Calculated properties

r2SCAN predicts that tetragonal Pd3 Pt1 Zn4 (114) (space group #139) has a work function of 4.79 eV. r2SCAN predicts that monoclinic ordered Zr0.2Ti0.8C (space group #12) has a magnetic moment of 0.00 μB/atom. r2SCAN gives CsCl-type MgRh (space group Pm-3m) a density of 7.16 g/cm³, an energy above competing phases of -59 meV/atom, a cohesive energy of 4.04 eV/atom and a states at Fermi level of 0.45 per eV per atom. As measured, Al1 B1 O3 (R-3c) has a bulk modulus of 207.2 GPa (synchrotron powder XRD in a diamond anvil cell at room temperature). r2SCAN predicts that monoclinic Al1 B1 O3 (space group #12) has a bulk modulus of 255 GPa. r2SCAN predicts that monoclinic Ga1 Ge1 N1 O2 (space group #12) has a volume of 10.4 Å³/atom. r2SCAN gives tetragonal C1 Lu1 W3 (space group #123) a volume of 15.4 Å³/atom. r2SCAN predicts that rhombohedral C3 Y5 (space group #166) has a density of 4.57 g/cm³, an energy above competing phases of 13 meV/atom, a cohesive energy of 5.85 eV/atom and a states at Fermi level of 0.35 per eV per atom. HSE06+D3 gives AlHfTe3 (space group R-3) a calculated least direct gap of 0.98 eV, a density of 6.81 g/cm³ and an energy above competing phases of 117 meV/atom. Meep, on r²SCAN with the gap of HSE06 predicts that orthorhombic Au1 Bi1 O2 (space group #62) has a wire-grid extinction ratio at 248 nm of 36.5 dB and a wire-grid transmittance at 248 nm of 43 %. r²SCAN+rVV10 gives triclinic Ge4 I4 O3 Rb8 S13 Sb4 (space group #1) a volume of 30.0 Å³/atom. r²SCAN+U gives tetragonal Ac2 Mn1 O4 (space group #138) a shear modulus of 47 GPa and a Young's modulus of 125 GPa. r2SCAN predicts that orthorhombic Ga1 Mn1 S4 Sc1 (space group #62) has a formation energy of -1.39 eV/atom. r2SCAN predicts that orthorhombic Ge1 Ti3 (space group #63) has a Fermi velocity of 2.11 10⁵ m/s. r²SCAN+rVV10 gives monoclinic La4 O10 (space group #12) (remark: the magnetic order is undecided) a magnetic moment of 0.00 μB/atom. HSE06+D3 predicts that hexagonal Al1 C1 Li1 (space group #186) has a volume of 9.3 Å³/atom. r2SCAN gives monoclinic Au3 Hf1 Pd2 (13-1) (space group #12) a work function of 4.81 eV. phonons at Γ and the response to a field (r²SCAN) predicts that Cu2ZnSiSe2S2 (space group C2) has a static permittivity, as AMSET was given it of 9.8 and a polar phonon's effective energy of 32 meV. HSE06 gives AgZn2InS4 (space group I-4) a magnetic moment of 0.00 μB/atom. r2SCAN gives trigonal Hf24 N23 (space group #157) a density of 13.73 g/cm³, an energy above competing phases of 32 meV/atom, a cohesive energy of 7.45 eV/atom and a states at Fermi level of 0.27 per eV per atom. r2SCAN predicts that ε-TaN (11-22) (space group #189) has a surface energy of 2.72 J/m2. r²SCAN+rVV10 gives trigonal Be3 Co1 Ni2 (space group #164) a density of 6.61 g/cm³, an energy above competing phases of 0 meV/atom, a cohesive energy of 4.81 eV/atom and a states at Fermi level of 0.25 per eV per atom. r²SCAN with the coupling to phonons predicts that tetragonal O2 Pb1 Zr2 (space group #139) has a Sommerfeld coefficient γ in r2SCAN of 9.63 mJ/(mol K²). r2SCAN gives orthorhombic As2 Cd3 Ga2 S1 Se2 (space group #31) a formation energy of -0.62 eV/atom. Experiment gives CuAlO2 (R-3m) a density of 5.104 g/cm³ (rhombohedral, X-ray). r2SCAN predicts that delafossite CuAlO2 (space group #166) has a density of 5.14 g/cm³, an energy above competing phases of -27 meV/atom and a cohesive energy of 5.58 eV/atom. r²SCAN, intrinsic part, bands filled at 300 K predicts that orthorhombic Al2 Ta3 (space group #65) has a spin Hall conductivity in r2SCAN of -730 ħ/e S/cm and a spin Hall conductivity in r2SCAN with the spin along its own flow of 244 ħ/e S/cm. r²SCAN+rVV10 gives tetragonal Cd1 Ga2 Ge1 Sb4 (space group #82) a shear modulus of 27 GPa and a Young's modulus of 69 GPa. Boltzmann equation in r²SCAN+U gives triclinic Ca2 Cu1 O6 Te1 (space group #2) (temperature: 300) (remark: without scattering by spins) a mean lattice thermal conductivity in r2SCAN+U at 300 K of 3.54 W/(m K), a lattice thermal conductivity in its worst direction at 300 K by the Boltzmann equation in r2SCAN+U of 2.37 W/(m K) and a ratio of the best direction's lattice thermal conductivity to the worst's at 300 K by the Boltzmann equation in r2SCAN+U of 1.81. r²SCAN+rVV10 predicts that rhombohedral ordered Ga0.2Al0.8As (space group #160) has a formation energy of -0.57 eV/atom. r2SCAN predicts that tetragonal C2 Mg1 (space group #136) has a magnetic moment of 0.00 μB/atom. LDA predicts that cubic Cu2 Ga1 Y1 (space group #225) has a density of 7.70 g/cm³, an energy above competing phases of 96 meV/atom and a states at Fermi level of 0.32 per eV per atom. PBEsol, with the gap widened to HSE06's predicts that rhombohedral Na1 Sb1 Te2 (space group #166) (carriers: electrons) has an electronic permittivity with the gap widened to HSE06's of 14.7 and a static permittivity with the gap widened to HSE06's of 54.5. r²SCAN+U+rVV10 gives tetragonal Cu1 F4 N1 O1 (112) (space group #108) (remark: may be polar) a surface energy of 0.30 J/m2.